PdAuAg$_{2}$ (space group Pmm2), (001) biaxial strain, ε = -3%
functional: DFT-PBEsol
remark: doubtful: the k-mesh, or the interpolation on it, may be too coarse
density of states within about 0.2 eV of the Fermi level: 0.297 states/eV per atom
mean Fermi velocity: 9.379 10⁵ m/s

silicon diselenide (space group I$\bar{4}$2d)
functional: DFT-PBE
remark: without LO-TO splitting
highest zone-center phonon frequency: 429 cm-1
lab value: SiSe2 (bulk chain structure of edge-sharing tetrahedra, Ibam): highest zone-centre phonon 515 cm⁻¹ (Raman)

awaruite (Ni$_{3}$Fe)
functional: AM05
net magnetic moment: 1.2 μB/atom
lab value: saturation moment per atom 1.183 μB (magnetic induction)

BaPbSn$_{2}$O$_{6}$ (space group Pmm2), (100) biaxial strain, ε = +2%
functional: SevenNet-0 (machine-learned potential)
volume: 15 Å³/atom

cubic Laves phase SrIr$_{2}$, (001) biaxial strain, ε = +1%
functional: MACE-MPA-0 (machine-learned potential)
energy relative to the unstrained cell: 2.538 meV/atom
mean in-plane stress, positive in tension: 2.069 GPa

Sr$_{2}$HfFeO$_{6}$ (space group Fm$\bar{3}$m)
functional: TPSS
remark: doubtful: it includes the strain energy of another functional's geometry
formation energy: -2.7 eV/atom

In2GaAlS6 (space group R3)
functional: SevenNet-l3i5 (machine-learned potential)
bulk modulus: 81 GPa

copper aluminum telluride (space group R$\bar{3}$m)
functional: PET-OMAD-S (machine-learned potential)
lowest optical phonon at the zone centre (negative if imaginary): 57.70 cm⁻¹